crystal	space group	case	theory	remark	result	lab value
GaBNP	P3m1	+1.5% biaxial strain in the (0001) plane	GGA-PBEsol	-	calculated band gap 0.38 eV	-
dolomite MgCaC₂O₆	-	under biaxial strain of -2% in the (0001) plane	GGA-PBEsol	without LO-TO splitting	top optical phonon 1456 cm⁻¹	unstrained MgCaC2O6 (R-3): highest zone-centre phonon = 1441 cm⁻¹ (295 K, Raman)
CdPbSe₂	R3̄m, no. 166	-	LDA	-	shear modulus (Hill average) 28.49 GPa; Young's modulus (Hill average) 74.90 GPa; elastic constant C11 104.8 GPa; elastic constant C12 47.66 GPa; elastic constant C13 51.95 GPa	-
zircon (ZrSiO₄)	-	-	GGA-PBE	-	volume 11.2 Å³ per atom	volume = 10.94 Å³/atom (diffraction)